First-principles data

Ir2Pd (I4/mmm), (100) surface, 6.9 Å film by GGA-PBE -> WF 4.82 eV
CdSSeZn (P3m1) by HSE -> computed largest eigenvalue gap in the neighborhood of the Fermi level 2.426 eV, computed ε(lowest unoccupied) − ε(highest occupied) 2.426 eV [observed: Cd0.5Zn0.5S0.5Se0.5 (wurtzite, P63mc): band gap 2.45 eV (film, 300 K, optical transmission)]
tetragonal O3PbTi (P4mm), neutral V_Pb, referenced to the elemental phases, 40 atoms per supercell, biaxial ε∥ = +2% in (001) by GGA-PBEsol -> ΔEf 4.52 eV
(11-20) ordered Si0.5Ge0.25Sn0.25 surface (P3m1), film thickness: 10.3 Å, termination: H by GGA-PBE -> IP 4.58 eV
CsF4H2K (I422) by GGA-PBEsol (remark: doubtful) -> highest phonon frequency at q = 0 for the cell used in the calculation 1634 cm⁻¹
In5GaBAlP8 (Pm) by GGA-PBEsol -> mh* (harmonic average over directions) 0.168 mₑ, mixing enthalpy with respect to Pm In5Ga2AlP8 and Pm In5B2AlP8 2.937 meV/atom
ordered Si0.5Ge0.5 (P-3m1), Bi_Ge (next to 4 Si), 1 of 16 replaced by GGA-PBEsol -> cell parameter a 3.962 Å, c-axis lattice parameter 12.89 Å, mean dopant–neighbour distance over the 4 closest atoms 2.641 Å, atomic volume change ΔΩ/Ω0 2.330 %
MoS3SeW (Cm), Re_Mo (next to 5 S and 1 Se), 1 of 4 replaced by r2SCAN+rVV10 (remark: doubtful: it includes the strain energy of another functional's geometry) -> ΔE_sub 1.93 eV